We ran DFT (PBEsol) on tetragonal AgPdSr2 (space group P4/mmm) and found that its electron-phonon resistivity at 300 K is 15 μΩ cm.

When rhombohedral As3In7P4 (space group R3m) is calculated with PET-OMAD-S (machine-learned potential), the formation energy per atom is -0.2 eV/atom.

When orthorhombic RuW5 (space group Cmmm) is calculated with DFT-LDA, the DOS within ~0.2 eV of EF is 0.891 states/eV per atom.

Experimentally, unstrained Al2O3 (corundum, R-3c) has a highest zone-centre phonon of 751 cm⁻¹ (ceramic, Raman backscattering). We ran r2SCAN meta-GGA on theta-Al2O3 (-1.5% uniaxial deformation along [010]) (remark: without LO-TO splitting) and found that its highest-frequency Γ mode without LO–TO splitting is 849 cm^-1.

When Mo8CuAg (space group P-1) is calculated with PET-OMAD-S (machine-learned potential), the Hill shear modulus is 71.75 GPa, the polycrystalline Young's modulus (Hill) is 194.8 GPa, the maximum zone-centre vibrational frequency of the computational cell is 244.9 cm^-1, the energy relative to the composition-weighted average of Mo4Ag and Mo4Cu in their I4/m forms is 11.12 meV atom⁻¹, the ν (Hill average) is 0.358 and the polycrystalline longitudinal elastic wave velocity vl is 5.613 km s⁻¹.

We ran HSE06 hybrid DFT on rhombohedral HgMg3S2Se2 (space group R3m) (at the lattice parameters of Cd3HgS2Se2) and found that its calculated band gap is 1.9 eV.

We ran rSCAN on tetragonal Al2S4Sr (space group I422) (remark: doubtful: it includes the strain energy of another functional's geometry) and found that its formation energy per atom is -1.7 eV/atom.

When tetragonal AlLiS2 (space group I-42d) is calculated with DFT (PBEsol), the calculated band gap is 3.4 eV.

We ran r2SCAN meta-GGA on YAlO3 (space group Pnma) (-1.2% uniaxial strain along [100]) and found that its largest Y–ligand distance in the first coordination shell is 2.596 Å and its average transverse strain is 0.314 %.

We ran PET-OMAD-S (machine-learned potential) on orthorhombic KSSeTl (space group Ima2) and found that its formation energy per atom is -0.6 eV/atom.

We ran TM on Al4NPAs2 (space group P-42m) (+2% biaxial strain in the (001) plane, other dimensions held) and found that its strain energy is 9.621 meV atom⁻¹ and its half-trace of the in-plane stress tensor (compression negative) is 4.111 GPa.

We ran MACE-MPA-0 (machine-learned potential) on orthorhombic AgMg4Zn (space group Cmmm) and found that its cell volume per atom is 20 Å³ per atom.

When rhombohedral AuClINa (space group R3m) is calculated with DFT-LDA, the average electron effective mass is 0.43 m_e.

We ran PBEsol+DMFT on HgMnSSe (space group Cm) (remark: not the ground state) and found that its calculated band gap is 0.9 eV.

When orthorhombic ordered W0.75Mo0.25Ta2 (space group Immm) (pressurized to 8 GPa) is calculated with r²SCAN+SOC, the DOS within ~0.4 eV of EF is 0.903 states/eV per atom.

We ran evGW0@PBEsol on Ba4Zr3PbO12 (space group Im-3m) and found that its calculated band gap is 3.6 eV.

We ran r2SCAN meta-GGA on HfIrAuSn (space group I-4m2) (on the lattice of HfIrRhSn) and found that its DOS within ~0.2 eV of EF is 0.254 states/eV per atom and its average vF is 3.791 10⁵ m/s.

When rhombohedral Fe2O6SbSc (space group R3) is calculated with PET-OMat-S (machine-learned potential) (remark: not the ground state), the bulk modulus B0 is 161 GPa.

We ran HSE06 hybrid DFT on cubic Pb5Rh4Sn3 (space group P-43m) and found that its Hill shear modulus is 25.52 GPa, its polycrystalline Young's modulus (Hill) is 70.28 GPa, its maximum zone-centre vibrational frequency of the computational cell is 159.2 cm^-1, its ν (Hill average) is 0.377, its polycrystalline longitudinal elastic wave velocity vl is 3.433 km s⁻¹ and its isotropic aggregate VS is 1.524 km s⁻¹.

Experimentally, unstrained CGeTi2 (P63/mmc) has a band gap of 0 eV (a metal, no gap). When MAX-phase CGeTi2 (+1.5% (10-10) biaxial strain) is calculated with WC, the calculated band gap is 0.0 eV.

We ran MACE-MPA-0 (machine-learned potential) on tetragonal ordered Ta0.5Nb0.5Co3 (space group P4/mmm) and found that its Hill shear modulus is 113.6 GPa, its polycrystalline Young's modulus (Hill) is 294.0 GPa, its c11 is 337.1 GPa, its c12 is 185.0 GPa, its c13 is 186.6 GPa and its c33 is 349.0 GPa.

We ran r2SCAN meta-GGA on orthorhombic O2PdTl2 (space group Cmc21) and found that its lowest ω_opt(Γ) (< 0 if imaginary) is 10.91 cm^-1.

When orthorhombic I2OSr2 (space group Ibam) (+1% (100) biaxial strain) is calculated with DFT (PBEsol), the lowest ω_opt(Γ) (< 0 if imaginary) is 48.31 cm^-1, the mean high-frequency relative permittivity is 4.112 and the orientationally averaged refractive index in the long-wavelength limit is 2.028.

When monoclinic CuGe3NiO8 (space group Cm) (-0.75% (100) biaxial strain) is calculated with BEEF-vdW (remark: doubtful: the cell isn't fully relaxed), the cell volume per atom is 11 Å³ per atom.